1. romarchite (tin monoxide): LDA average volume per atom 16.9 Å³/atom [experiment: volume 17.46 Å³/atom (diffraction)]
2. InGa2PAs2 (space group Imm2, #44): r²SCAN+rVV10 (remark: doubtful: it includes the strain energy of another functional's geometry) energy relative to the composition-weighted average of Ga3PAs2 and In3PAs2 in their Imm2 forms 7.614 meV atom⁻¹
3. FeCu4Al5 (space group C2/m, #12): PET-OMat-S (machine-learned potential) E_form -0.20 eV per atom
4. Ge3Si (space group Pmn2_1, #31), Ga_Si, 1-in-8 replacement: PBE+D3(BJ) (remark: doubtful: it includes the strain energy of another functional's geometry) substitutional energy 0.09 eV
5. Cd3AuP6 (space group P-1, #2): PBE+D3 (remark: doubtful: it includes the strain energy of another functional's geometry) E_form -0.04 eV per atom
6. HfSi3O8 (space group C2), neutral Si interstitial, 24-atom cell, from the pure elements: PBE (remark: doubtful: it includes the strain energy of another functional's geometry) E_form 3.05 eV
7. Hf6NiSb2 (space group P31m, #157), V_Sb^0, 27-site supercell, all Δμ = 0 relative to the elemental phases: PBE E_form 3.91 eV
8. NbMo2WSe8 (space group Pmm2, #25): r²SCAN+D3(BJ) E_form -0.77 eV per atom
9. WSeS (tungsten sulfoselenide) (space group C2/m, #12), 2D sheet, 1L nanosheet: PBE0@PBE theoretical direct band gap 3.002 eV [experiment: WSeS (alloy, P63/mmc): optical gap 1.77 eV (1 layer, micro-photoluminescence peak)]
10. BiSbS3 (space group Cm), sheet, 1 layer: HSE06@PBE (remark: doubtful) valence band maximum below the vacuum level 6.65 eV
11. BaSrSi4 (space group C2221), (110) surface, 20.0 Å film: RPBE vacuum work function 3.18 eV
12. rhombohedral chromium(III) sulfide, Br_S, 1-in-18 replacement: PET-OMat-S (machine-learned potential) substitutional energy 0.27 eV
13. C (space group Fd-3m), (111) surface, 10.3 Å film, hydrogen-capped: LDA theoretical direct band gap 2.853 eV [experiment: bulk C (diamond, Fd-3m): smallest direct gap 7.02 eV (single crystal, 295 K, type IIb, optical)]
14. (110)-oriented rocksalt cadmium oxide surface, 8.3 Å slab: r2SCAN D(E) averaged from about 0.2 eV below to about 0.2 eV above E_F 0.144 states/eV per atom
15. greenockite (cadmium sulfide), (11-20) surface, 6.2 Å slab: PBEsol theoretical electronic band gap 2.04 eV [experiment: bulk CdS (wurtzite, P63mc): band gap 2.42 eV (at Γ)]
16. Si6GeC3Sn2 (space group Cm, #8): r2SCAN average distance between Ge and its 4 nearest neighbours 2.135 angstrom, average distance between C and its 4 nearest neighbours 2.021 angstrom
17. ZrHfO4 (space group P2_1/m, #11), In_Zr, 1-in-4 replacement: HSE06@PBE theoretical maximum bandgap in the neighbourhood of the Fermi energy 4.710 eV, theoretical electronic gap between occupied and empty levels 1.128 eV, total magnetization of the cell 1 Bohr magnetons, largest local magnetic moment (spin contribution) 0.283 Bohr magnetons
18. Li9BiSb2 (space group Immm, #71): r2SCAN (remark: doubtful) conduction-band effective mass 0.34 m_0
19. TaS2 (space group R-3m), sheet, 1 layer: r²SCAN+D3(BJ) average nearest-neighbor distance 2.468 angstrom, height difference Δz between the highest and lowest atoms 3.029 angstrom, unit-cell parameter a 3.375 angstrom
20. (11-20)-oriented Mg2CdZnO4 surface (space group R-3m, #166), 7.7 Å slab: SevenNet-0 (machine-learned potential) surface energy γ 1.54 J/m²
21. Zn2TeS (space group P-4m2, #115): PBE+U+D3(BJ) (remark: doubtful) average high-frequency dielectric constant 7.360
22. LaCu2 (space group P6/mmm, #191): PBE+D4 (remark: doubtful: it includes the strain energy of another functional's geometry) E_form -0.13 eV per atom
23. Mg3Zn3S2Se4 (space group P-4m2, #115), Fe_Zn (next to 2 S and 2 Se), with 16.7% iron: PBEsol theoretical maximum bandgap in the neighbourhood of the Fermi energy 0.509 eV, theoretical electronic gap between occupied and empty levels 0.000 eV
24. TaGe2 (tantalum digermanide) (space group P3_212, #153), As_Ge, 1-in-18 replacement: optB88-vdW D(E) averaged from about 0.4 eV below to about 0.4 eV above E_F 0.323 states/eV per atom